Computed values

According to HSE, O4SnW [Pnna] has a calculated Eg of 2.39 eV. In experiments on it, the band gap is 1.7 eV (α (orthorhombic), indirect, approximate). According to Boltzmann equation in PET-MAD, on a structure that the potential relaxed and DFT didn't, Cu2HgSiTe4 [Pc] (temperature: 300) has a MLIP-BTE fraction of phonon thermal conductivity arising from intermode tunneling at room temperature of 4.61 %, a relative contribution of four-phonon processes to the scattering of heat-carrying modes at room temperature, from the Boltzmann transport equation with a machine-learned potential of 15.4 %, a Λ50 at room temperature (phonon BTE, MLIP) of 86.2 nm, a 300 K lattice thermal conductivity (LTC) along a from the Peierls–Boltzmann equation using a machine-learned potential of 1.83 W/mK, a lattice thermal conductivity along the b axis at room temperature from the Boltzmann transport equation with a machine-learning potential of 1.59 W/mK and a κL,c(300 K) from MLIP + phonon BTE of 1.85 W/mK. According to Boltzmann equation in r2SCAN, Ag2InO4Tl [P-3m1] (temperature: 300, grain: 50) has a mean fractional phonon linewidth at room temperature from r²SCAN Boltzmann transport calculations of 2.45 % and a r2SCAN BTE coherent share of κ_lat at room temperature of 1.93 %. According to phonons alone in PBEsol, with the spins held in order, at 300 K, CoNi2 [Pnma] has a ρph(300 K) of 1.94 micro-ohm cm and a phonon-limited electron MFP at room temperature of 73.2 nm. According to r2SCAN+rVV10, a (10-1) slab of SSe5 [P2/c] has a specific surface energy of 0.22 J m⁻². At the r²SCAN level, B2Ba3FLiNb2O11 [Imm2] shows a ΔHf of -3.07 eV/atom. At the r²SCAN level, CaNb2O6 [P-3] shows a static relative permittivity of 20.2. Experimentally, CaNb2O6 (Pbcn) has a static permittivity of 22.8 (298 K, component 11, at 5-500 kHz). At the r²SCAN level, kotulskite (PdTe) [P63/mmc] shows a crystal density of 8.94 g cm⁻³, a formation energy with respect to competing phases of 23 meV atom⁻¹, a cohesive energy of the solid of 3.53 eV/atom and a DOS(EF) of 0.53 per eV per atom. When PdTe (P63/mmc) is measured, the density is 9.18 g/cm³ (kotulskite, nickeline type) and the cohesive energy is 626 kJ/mol (heats of formation). At the HSE level, CrS [Cccm] shows a calculated Eg of 2.43 eV. According to r2SCAN+rVV10, PtBiSb [P213] has a cell volume per atom of 24.0 Å^3/atom. According to r2SCAN+rVV10, In3O4 [Fd-3m] has a ΔHf of -1.70 eV/atom. According to r2SCAN+U, orthorhombic perovskite CaO3V has a maximum local moment m_max of 0.75 μ_B, a μ_0M_s of 0.00 T and a magnetic energy difference ΔE = E_other − EFM (lowest-energy other order) of -35 meV per magnetic atom. According to r²SCAN, CdMg4N4Zn [P4/mmm] has a magnetization M of 0.00 Bohr magnetons per atom. According to Boltzmann equation in PET-MAD, on a structure that the potential relaxed and DFT didn't, HfO2 [Pbcn] (temperature: 300, grain: 20) has a κl,avg (grain size 20 nm, 300 K, MLIP-BTE) of 5.25 W/mK. At the r2SCAN+rVV10 level, the (0001) surface of ThOI2 [P63/mmc] shows a specific surface energy of 0.13 J m⁻². According to r2SCAN+rVV10, CsYO2 [R-3m] has a ΔHf of -2.97 eV/atom. At the r²SCAN level, ilmenite-type NaNbO3 [R-3] shows a cell volume per atom of 12.8 Å^3/atom. In experiments on it, the volume is 12.83 Å³/atom (diffraction). At the r2SCAN+rVV10 level, AsCuS2 [R-3] shows a cell volume per atom of 20.1 Å^3/atom. According to Boltzmann equation in the hybrid HSE06, Ba6Gd2O18W3 [R-3] (temperature: 300) (remark: without scattering by spins) has an average lattice thermal conductivity at room temperature (HSE06) of 1.1 W/mK, a smallest eigenvalue of κ_lat (HSE06, phonon BTE, T = 300 K) of 0.83 W/mK and an anisotropy factor κ_lat(max)/κ_lat(min) at room temperature from the BTE with the HSE06 hybrid functional of 1.48. At the r²SCAN level, AuCa2Cu9 [Immm] shows a crystal density of 7.70 g cm⁻³, a formation energy with respect to competing phases of 25 meV atom⁻¹, a cohesive energy of the solid of 3.72 eV/atom and a DOS(EF) of 0.35 per eV per atom. At the isotropic Eliashberg theory in r2SCAN level, InN2Y3 [P6_3/mmc] (spin-orbit: if heavy) shows an isotropic Eliashberg Tc of 1.1 K. At the r²SCAN level, B4NSc2Ti [R-3m] shows a crystal density of 4.14 g cm⁻³, a formation energy with respect to competing phases of 26 meV atom⁻¹, a cohesive energy of the solid of 6.56 eV/atom and a DOS(EF) of 0.18 per eV per atom. At the r²SCAN level, a (001) slab of HfSbZr [Pnma] shows a specific surface energy of 1.49 J m⁻². At the r²SCAN level, a (0001) slab of ReSc2Tc3 [P6_3/mmc] shows a specific surface energy of 2.53 J m⁻². At the r²SCAN level, Bi3Cu3Mg2Mn [Imm2] shows a calculated Eg of 0.00 eV. At the r²SCAN level, HgTe3TlY [Cmcm] shows a ΔHf of -0.88 eV/atom. According to Boltzmann equation in PET-MAD, on a structure that the potential relaxed and DFT didn't, Al2TeO6 [P42/mnm] (temperature: 300) has an average lattice thermal conductivity at room temperature from the Boltzmann transport equation with a machine-learned potential of 30.89 W/mK, a phonon thermal conductivity in the direction of highest conductivity at room temperature from Boltzmann transport calculations with an ML potential of 35.35 W/mK, a lattice thermal conductivity along the least conductive direction at room temperature (BTE, machine-learned potential) of 28.67 W/mK, a ratio of κL along the most conductive direction to that along the least conductive at room temperature (Boltzmann transport, ML interatomic potential) of 1.23, a κL,avg (300 K, isotopically pure, BTE, MLIP) of 31.94 W/mK and a MLIP-BTE average phonon linewidth normalized by frequency at room temperature of 0.64 %. According to r²SCAN, Li2Se4V3 [P-3m1] has a crystal density of 4.93 g cm⁻³, a formation energy with respect to competing phases of 52 meV atom⁻¹ and a cohesive energy of the solid of 4.16 eV/atom. According to GGA-PBEsol, GeMoZr [I4/mmm] has a calculated Eg of 0.00 eV. According to r2SCAN's bands fitted to HSE06's (with spin-orbit coupling), Ba2MoO6Zn [Fm-3m] (temperature: 900, bands: hse06, carriers: electrons, doping: 19) has an Eg used (HSE06+SOC) of 3.61 eV. At the r²SCAN level, Os7V [P-6m2] shows a cell volume per atom of 14.0 Å^3/atom. According to r2SCAN+U, BaCr2O6V [Cmcm] has a crystal density of 4.64 g cm⁻³ and a formation energy with respect to competing phases of 60 meV atom⁻¹.